Calculated properties

* TaWC2 (P4/mmm): PET-OMAD-S (machine-learned potential) (remark: without LO-TO splitting) highest Γ-point phonon frequency 614 cm-1
* rutile-type zirconium dioxide (P42/mnm), (001) biaxial strain, ε = -1.5%: GGA-PBEsol (remark: without LO-TO splitting) highest Γ-point phonon frequency 795 cm-1 [lab value: unstrained ZrO2 (monoclinic, P21/c): highest zone-centre phonon 753 cm⁻¹ (powder, Raman spectroscopy)]